Calculated properties

AgAl (space group Cmmm, #65) by r²SCAN -> longest distance from Ag to its first shell of neighbours 2.906 Å
alpha-SSn (space group Pnma, #62), (100) in-plane biaxial strain of +2.4% by rVV10 -> longest distance from Sn to its first shell of neighbours 2.724 Å, strain normal to the (100) plane -1.524 %
In3GaS4 (space group P3m1) by PBE0@PBE -> theoretical smallest direct gap 2.289 eV
Sb₂Te₃ (space group R-3m, #166) by LDA (remark: doubtful: it includes the strain energy of another functional's geometry) -> formation energy -0.11 eV/atom; vs expt.: formation enthalpy -56.5 kJ/mol (rhombohedral, 298 K)
PdPtS₂Te₂ (space group Pm, #6), (001) in-plane biaxial strain of +0.8% by rev-vdW-DF2 -> volume 20.9 Å³/atom
HfZrCN (space group Cm) by SevenNet-l3i5 (machine-learned potential) -> energy relative to the P2/m order with 25% unlike pairs 2.160 meV/atom
CFeO₂Sr (space group P4/mmm, #123), (100) in-plane biaxial strain of +2.4% by LDA -> density of states within about 0.2 eV of the Fermi level 0.445 states/eV per atom, spin polarisation near the Fermi level -13.21 %, largest spin moment on one atom 1.919 μB, energy relative to the unstrained cell 10.95 meV/atom, mean in-plane stress, positive in tension 5.665 GPa
orthorhombic GeS (space group Pnma, #62), (100) in-plane biaxial strain of +1.2% by HSE06@PBE -> theoretical band gap 1.92 eV; vs expt.: unstrained GeS (Pnma): band gap 1.59 eV (single crystal, room-temperature absorption)
La2TeO6 (space group R-3) by GGA-PBE (remark: doubtful) -> static dielectric constant 27.4
CoCuSe₂ (space group P3m1, #156) by GGA-PBEsol (remark: not the ground state) -> volume 19.5 Å³/atom
CaO₃Ti (space group Amm2, #38) by PET-OMAD-S (machine-learned potential) -> volume 11.5 Å³/atom; vs expt.: CaO3Ti (Pnma): volume 11.17 Å³/atom (298 K, diffraction)
WS2, sheet, on the lattice of WSe2 by GGA-PBE -> lowest optical phonon at the zone centre (negative if imaginary) 268.3 cm⁻¹
AsAuBrIn (space group P3m1, #156) by PBE+D3(BJ) -> density of states within about 0.2 eV of the Fermi level 0.504 states/eV per atom, mean Fermi velocity 3.454 10⁵ m/s
HfPdSi (space group Pnma, #62), under 5 GPa by PET-MAD-S 1.6+D3(BJ) (machine-learned potential) -> lowest optical phonon at the zone centre (negative if imaginary) 114.4 cm⁻¹
RuRhAl2 (space group Fm-3m), on the lattice of RuCoAl2 by GGA-PBE -> mean distance to the nearest neighbour 2.541 Å, mean distance from the Rh site to its 8 nearest neighbours 2.541 Å
BaPbZr2O6 (space group P4/mmm) by r2SCAN+rVV10 -> mean electron effective mass 0.87 m_e